Simulation summary

We ran AM05 on Ag3 F7 Sn1 (No. 8) (at 2 GPa) and found that its calculated E_g^dir is 0.734 eV.
We ran optB88-vdW on Cd3 S2 Te2 Zn1 (No. 25) and found that its calculated E_g^dir is 0.445 eV.
When Cl3 P1 (No. 173) (at 1 GPa) is calculated with DFT (LDA), the calculated E_g^dir is 3.284 eV.
When InB3N4 (P-43m) (at 6 GPa) is calculated with M06-SX, the calculated E_g^dir is 5.062 eV.
When Ga2 Se3 (No. 44) (on the lattice of Ga2S3) is calculated with AM05, the calculated E_g^dir is 0.821 eV. As measured, unstrained Ga2 Se3 (α, sphalerite, F-43m) has a smallest direct gap of 2.1 eV.
We ran DFT (LDA) on Ge1 Rb2 Se4 Zn1 (No. 121) (-1% biaxial strain in the (100) plane) and found that its calculated E_g^dir is 1.863 eV.
We ran DD-r2SCANH on Fr1 I2 K1 (No. 166) (+3% biaxial strain in the (0001) plane, other dimensions held) and found that its calculated E_g^dir is 6.096 eV.
We ran PBE0 on α-V2O5 (Pmmn) (+3% uniaxial strain along [010]) and found that its calculated E_g^dir is 4.490 eV. Measurements on unstrained V2O5 (Pmmn) find a smallest direct gap of 2.3 eV (powder, diffuse reflectance).
When Lu1 Se4 Ta1 (No. 13) (-1% uniaxial strain along [010]) is calculated with TASK, the calculated E_g^dir is 1.294 eV.
When Be1 Cu2 Se4 Si1 (No. 121) is calculated with DFT (r2SCAN), the calculated E_g^dir is 1.014 eV.
We ran M06-SX on K2Li4BiSb (Pmm2) and found that its calculated E_g^dir is 1.028 eV.
When O2 Sr1 (No. 71) (at 10 GPa) is calculated with hybrid DFT (HSE06), the calculated E_g^dir is 4.541 eV.
We ran hybrid DFT (HSE06) on As1 Be1 K2 P1 Rb2 (No. 160) (-3% uniaxial strain along [11-20]) and found that its calculated E_g^dir is 1.595 eV.
We ran DD-r2SCANH on In1 O4 V1 (No. 63) (+1.6% uniaxial strain along [100], other dimensions held) and found that its calculated E_g^dir is 5.835 eV.
When Te1 Zn1 (No. 186) (at 2 GPa) is calculated with hybrid DFT (HSE06), the calculated E_g^dir is 2.374 eV. In experiments on Te1 Zn1 (F-43m) at ambient pressure, the band gap is 2.26 eV (298 K).
When Mg2 O4 Ti1 (No. 74) is calculated with optPBE-vdW, the calculated E_g^dir is 3.563 eV.
We ran HSE12 on Ag2CdSnTe4 (I-42m) and found that its calculated E_g^dir is 0.898 eV.
We ran DFT (PBEsol) on Li2CaMgBr4Cl2 (P1) (+2% uniaxial strain along [010]) and found that its calculated E_g^dir is 4.527 eV.
We ran SCAN0 on F4 Se1 (No. 4) (at 0.5 GPa) and found that its calculated E_g^dir is 6.771 eV.
When Ga2 Se1 Te2 (No. 44) (+1% biaxial strain in the (001) plane) is calculated with hybrid DFT (HSE06), the calculated E_g^dir is 1.904 eV. In the lab, unstrained Ga2 Se1 Te2 (defect zincblende, vacancies without long-range order, F-43m) shows a band gap of 1.27 eV (optical transmission and reflectance).
We ran HSE12s on Ba1 O6 S1 Se1 (No. 146) (+1.6% biaxial strain in the (0001) plane, other dimensions held) and found that its calculated E_g^dir is 5.819 eV.
When In3 La1 N6 Sc2 (No. 156) is calculated with hybrid DFT (HSE06), the calculated E_g^dir is 1.968 eV.
We ran DSH on Ga1 O4 P1 (No. 82) (+1.5% uniaxial strain along [110], other dimensions held) and found that its calculated E_g^dir is 9.989 eV. Experiment gives unstrained Ga1 O4 P1 (P3121) a band gap of 7.1 eV.
We ran hybrid DFT (HSE06) on Mg1 N2 Si1 (No. 160) and found that its calculated E_g^dir is 2.935 eV. Experimentally, Mg1 N2 Si1 (Pna21) has a smallest direct gap of 6.35 eV (film, optical transmittance).